{"formula": "VMoO5", "sg": "I4mm", "xc": "GGA-PBEsol", "volumetric mass density [g/cm³]": 3.306, "mean nearest-neighbor separation [Å]": 1.805, "lattice constant a [Å]": 5.065, "lattice constant c [Å]": 8.884, "V-site bond length averaged over the 5 nearest neighbours [Å]": 1.811}
{"formula": "ordered MgS0.5Se0.5", "sg": "R3m", "xc": "HSE06@PBE", "theoretical minimum direct energy gap [eV]": 3.546}
{"formula": "SnBiSbS4", "sg": "R3m", "xc": "DFT-LDA", "remark": "doubtful: it relaxed to a cell whose proportions differ from the given one's by over 8%", "V/N [A^3/atom]": 22.9}
{"formula": "InGa2AlAs4", "sg": "P-4m2", "case": "-3.6% uniaxial strain along [100]", "xc": "r²SCAN", "remark": "doubtful", "effective mass of electrons [mₑ]": 0.07}
{"formula": "alpha-quartz SiO2", "sg": "P3121", "xc": "r2SCAN+D4", "V/N [A^3/atom]": 12.4, "experiment": "volume 12.56 Å³/atom (diffraction)"}
{"formula": "ordered Hf0.5Ti0.5SSe", "case": "2D slab, uniaxial strain εxx = +1.5%, x ∥ shortest lattice vector", "xc": "r²SCAN", "in-plane strain perpendicular to the loading direction [%]": -0.313}
{"formula": "TiSiC2", "sg": "P3m1", "case": "-3% uniaxial strain along [0001], other dimensions held", "xc": "GGA-PBE", "mean nearest-neighbor separation [Å]": 1.922, "shortest bond length from Si to its first coordination sphere [Å]": 1.869, "maximum first-shell bond length around silicon [Å]": 1.935}
{"formula": "TiMoCN", "sg": "P3m1", "xc": "GGA-PBE", "lattice constant a [Å]": 2.935, "lattice constant c [Å]": 11.05, "volumetric mass density [g/cm³]": 6.841, "mean nearest-neighbor separation [Å]": 2.161, "shortest bond length from Ti to its first coordination sphere [Å]": 2.126, "maximum first-shell bond length around titanium [Å]": 2.232}
{"formula": "ordered Zr0.5Ti2.5N2O3", "sg": "Cm", "case": "+1% biaxial strain parallel to (001)", "xc": "MACE-MPA-0+D3(BJ) (machine-learned potential)", "V/N [A^3/atom]": 12.2}
{"formula": "ordered Cd0.25Mg0.75O", "sg": "P3m1", "xc": "SevenNet-l3i5 (machine-learned potential)", "V/N [A^3/atom]": 13.4}
{"formula": "YNbCoAu", "sg": "Amm2", "case": "at a pressure of 6 GPa", "xc": "r²SCAN", "lattice constant a [Å]": 4.057, "b-axis length [Å]": 3.291, "lattice constant c [Å]": 10.73, "volumetric mass density [g/cm³]": 10.14, "mean nearest-neighbor separation [Å]": 2.630}
{"formula": "ordered ZnSe0.5Te0.5", "sg": "P3m1", "xc": "GGA-PBE", "effective mass of electrons [mₑ]": 0.08}